First-principles data

hexagonal cesium cadmium bromide, Hg on the Cd site, 1 out of 12 by r²SCAN → theoretical max. energy gap near E<sub>F</sub> 2.896 eV, theoretical HOMO-LUMO energy gap ΔE<sub>HL</sub> 2.896 eV; vs experiment: undoped CsCdBr3 (P63/mmc): optical gap = 4.1 eV (experimental value quoted from earlier work)
NaBS<sub>2</sub> (sodium metathioborate) (#167), Pb on the Na site, with 16.7% lead by LC-ωPBE (remark: doubtful) → theoretical max. energy gap near E<sub>F</sub> 4.375 eV, theoretical HOMO-LUMO energy gap ΔE<sub>HL</sub> 4.375 eV
Cs2TiBr5I (I4mm), neutral Ti vacancy, 36-atom cell by SCAN0 → theoretical max. energy gap near E<sub>F</sub> 2.933 eV, theoretical HOMO-LUMO energy gap ΔE<sub>HL</sub> 2.933 eV
In<sub>5</sub>Al<sub>3</sub>As<sub>8</sub> (#6), neutral In monovacancy (site 1 of 5), 32-atom supercell by r²SCAN → theoretical max. energy gap near E<sub>F</sub> 0.818 eV, theoretical HOMO-LUMO energy gap ΔE<sub>HL</sub> 0.000 eV
CsKAgSb (P21/m), neutral Sb interstitial, 32-atom cell by LDA → theoretical max. energy gap near E<sub>F</sub> 0.514 eV, theoretical HOMO-LUMO energy gap ΔE<sub>HL</sub> 0.000 eV
wurtzite-stannite MgCu<sub>2</sub>SiS<sub>4</sub>, Mn on the Cu site, 1 out of 8 by LDA → theoretical max. energy gap near E<sub>F</sub> 1.262 eV, theoretical HOMO-LUMO energy gap ΔE<sub>HL</sub> 0.000 eV; vs experiment: undoped MgCu2SiS4 (orthorhombic, Pmn21): band gap = 3.2 eV
zircon-type ScVO4 (I41/amd), Pb substituting for Sc, 1 in 6 by PBE0 (remark: doubtful: the run may have ended in a false, metastable or unconverged electronic or spin state) → theoretical max. energy gap near E<sub>F</sub> 1.921 eV, theoretical HOMO-LUMO energy gap ΔE<sub>HL</sub> 0.000 eV, net spin magnetisation per cell 0.500 μ_B, maximum local spin moment 0.123 μ_B; vs experiment: undoped ScVO4 (I41/amd): optical gap = 3.49 eV (77 K, lowest band of the luminescence excitation spectrum)
Na2CaGeCl6 (R3), Se substituting for Cl (site 1 of 2), 1 in 24 by DD-r²SCANH → theoretical max. energy gap near E<sub>F</sub> 3.026 eV, theoretical HOMO-LUMO energy gap ΔE<sub>HL</sub> 2.802 eV, net spin magnetisation per cell 1 μ_B, maximum local spin moment 0.269 μ_B
CuGaO<sub>2</sub> (copper gallium oxide) (#33), Al on the Ga site, with 25% aluminum by r²SCAN+SOC → theoretical max. energy gap near E<sub>F</sub> 0.393 eV, theoretical HOMO-LUMO energy gap ΔE<sub>HL</sub> 0.393 eV; vs experiment: undoped CuGaO2 (Pna21): band gap = 1.47 eV (powder, diffuse reflectance absorption edge)
GaAl5PAs5 (Pmm2) by HSE → theoretical max. energy gap near E<sub>F</sub> 2.034 eV, theoretical HOMO-LUMO energy gap ΔE<sub>HL</sub> 2.034 eV
Ba<sub>3</sub>YSb<sub>3</sub> (#15) by HSE → theoretical max. energy gap near E<sub>F</sub> 0.762 eV, theoretical HOMO-LUMO energy gap ΔE<sub>HL</sub> 0.762 eV
α-K<sub>3</sub>NiO<sub>2</sub> by HSE → theoretical max. energy gap near E<sub>F</sub> 2.694 eV, theoretical HOMO-LUMO energy gap ΔE<sub>HL</sub> 2.694 eV, maximum local spin moment 0.932 μ_B
CuCdAlS<sub>3</sub> (#8), neutral Al monovacancy, 36-atom supercell by r²SCAN → theoretical max. energy gap near E<sub>F</sub> 1.618 eV, theoretical HOMO-LUMO energy gap ΔE<sub>HL</sub> 0.000 eV
PdCl<sub>2</sub> (palladium(II) chloride), neutral Cl monovacancy in a sheet, 36-atom supercell by HSE → theoretical max. energy gap near E<sub>F</sub> 1.688 eV, theoretical HOMO-LUMO energy gap ΔE<sub>HL</sub> 1.688 eV, net spin magnetisation per cell 1 μ_B, maximum local spin moment 0.701 μ_B
La<sub>2</sub>PbI<sub>2</sub> (#164), neutral I monovacancy, 35-atom supercell by MS1 → theoretical max. energy gap near E<sub>F</sub> 0.364 eV, theoretical HOMO-LUMO energy gap ΔE<sub>HL</sub> 0.000 eV
Y<sub>3</sub>Sc<sub>4</sub>N<sub>7</sub> (#107), O on the N site (site 7 of 7), with 7.14% oxygen by HSE (remark: doubtful) → theoretical max. energy gap near E<sub>F</sub> 0.806 eV
Zn<sub>7</sub>S<sub>2</sub>Te<sub>5</sub> (#160) by r²SCAN+D3(BJ)-ATM → theoretical max. energy gap near E<sub>F</sub> 0.834 eV, theoretical HOMO-LUMO energy gap ΔE<sub>HL</sub> 0.834 eV
zinc-blende gallium phosphide, Bi on the P site, with 12.5% bismuth by HSE → theoretical max. energy gap near E<sub>F</sub> 1.134 eV, theoretical HOMO-LUMO energy gap ΔE<sub>HL</sub> 1.134 eV; vs experiment: GaP (F-43m): band gap = 2.24 eV (p-type)
Ga<sub>2</sub>Te<sub>5</sub> (digallium pentatelluride) (#87) by DD-PBE0 → theoretical max. energy gap near E<sub>F</sub> 1.396 eV, theoretical HOMO-LUMO energy gap ΔE<sub>HL</sub> 1.396 eV; vs experiment: Ga2Te5 (I4/m): smallest direct gap = 1.36 eV (film, optical absorption corrected for scattering)
Ga<sub>5</sub>As<sub>3</sub>Se<sub>3</sub> (#25), Sn on the Ga site (next to 3 As and 1 Se), 1 out of 30 by HSE → theoretical max. energy gap near E<sub>F</sub> 1.248 eV, theoretical HOMO-LUMO energy gap ΔE<sub>HL</sub> 0.000 eV; vs experiment: undoped Ga2.5As1.5Se1.5 (alloy, sphalerite, F-43m): band gap = 1.6 eV (conductivity and Hall vs temperature)
HfAuAl (#216) by EV93 → theoretical max. energy gap near E<sub>F</sub> 0.621 eV, theoretical HOMO-LUMO energy gap ΔE<sub>HL</sub> 0.621 eV
KNaHgTe<sub>2</sub> (#119), neutral K monovacancy, 25-atom supercell by r²SCAN+D4 → theoretical max. energy gap near E<sub>F</sub> 0.655 eV, theoretical HOMO-LUMO energy gap ΔE<sub>HL</sub> 0.000 eV
MgCd2SeTe2 (P1), I substituting for Se (next to 2 Cd and 2 Mg), 1 in 6 by GGA-PBEsol → theoretical max. energy gap near E<sub>F</sub> 0.968 eV, theoretical HOMO-LUMO energy gap ΔE<sub>HL</sub> 0.000 eV
Al3P2Sb (I-4m2), Si substituting for Al (next to 2 P and 2 Sb), 1 in 15 by r²SCAN → theoretical max. energy gap near E<sub>F</sub> 1.152 eV, theoretical HOMO-LUMO energy gap ΔE<sub>HL</sub> 0.000 eV
MgCrP2O7 (C2), neutral O vacancy (site 3 of 4), 33-atom cell by r²SCAN+rVV10 → theoretical max. energy gap near E<sub>F</sub> 1.497 eV, theoretical HOMO-LUMO energy gap ΔE<sub>HL</sub> 1.497 eV
CdInSbSe (R3m), Ga substituting for Cd, 1 in 7 by HSE → theoretical max. energy gap near E<sub>F</sub> 0.322 eV, theoretical HOMO-LUMO energy gap ΔE<sub>HL</sub> 0.000 eV
Sc<sub>4</sub>In<sub>3</sub>N<sub>7</sub> (#44), neutral In antisite on the Sc site (site 2 of 4), 28-atom supercell by HSE → theoretical max. energy gap near E<sub>F</sub> 2.353 eV, theoretical HOMO-LUMO energy gap ΔE<sub>HL</sub> 2.353 eV
YSc<sub>5</sub>Ga<sub>2</sub>N<sub>8</sub> (#8), neutral N monovacancy (site 8 of 8), 48-atom supercell by TASK → theoretical max. energy gap near E<sub>F</sub> 0.751 eV, theoretical HOMO-LUMO energy gap ΔE<sub>HL</sub> 0.000 eV
Cs2RbK2CuSb2 (R-3m) by HSE → theoretical max. energy gap near E<sub>F</sub> 1.654 eV, theoretical HOMO-LUMO energy gap ΔE<sub>HL</sub> 1.654 eV
Mo<sub>4</sub>Se<sub>5</sub>Te<sub>3</sub> (#8), S on the Se site (site 1 of 5), with 10% sulfur by HSE06+D3(BJ) → theoretical max. energy gap near E<sub>F</sub> 1.164 eV, theoretical HOMO-LUMO energy gap ΔE<sub>HL</sub> 1.164 eV
chalcopyrite zinc germanium arsenide by HSE → theoretical max. energy gap near E<sub>F</sub> 0.976 eV, theoretical HOMO-LUMO energy gap ΔE<sub>HL</sub> 0.976 eV; vs experiment: band gap = 1.15 eV (chalcopyrite, 300 K)
Sr<sub>3</sub>CaS<sub>4</sub> (#65), P on the S site (next to 1 Ca and 5 Sr), 1 out of 16 by DD-RSH-CAM → theoretical max. energy gap near E<sub>F</sub> 2.346 eV, theoretical HOMO-LUMO energy gap ΔE<sub>HL</sub> 0.000 eV, net spin magnetisation per cell 1 μ_B, maximum local spin moment 0.662 μ_B